formula	symmetry	method	heat of formation [eV atom⁻¹]	observed
Zn2NiF6	P-31m	r2SCAN+rVV10	-2.47	-
2H-PbI2	P-3m1	optB86b-vdW	-0.63	formation enthalpy = -175.5 kJ/mol (standard enthalpy quoted from a thermochemical table)
Ta2CCl2	R-3m	r2SCAN+rVV10	-1.06	-
Na6O(SO3)(SO4)	P3m1	DFT (r2SCAN)	-1.76	-
FeNi6Ga	Fm-3m	DFT (PBE)	-0.17	-
W₂CoB₂	P4/mbm	DFT (r2SCAN)	-0.32	-
Ra2SnCl6	P31m	r2SCAN+rVV10	-2.38	-
Bi₂ScTe₃Cl₃	R-3	r2SCAN+rVV10	-1.16	-
HfSn(PO₄)₂	P1	DFT (PBE)	-2.44	-
CaCo3O5	Cmcm	r2SCAN+U	-1.64	-
HgWO4	C2/c	DFT (PBE)	-1.55	formation enthalpy = -937 kJ/mol, or -1.62 eV/atom (298 K)
LaMnPt	Pnma	DFT (PBEsol)	-0.44	-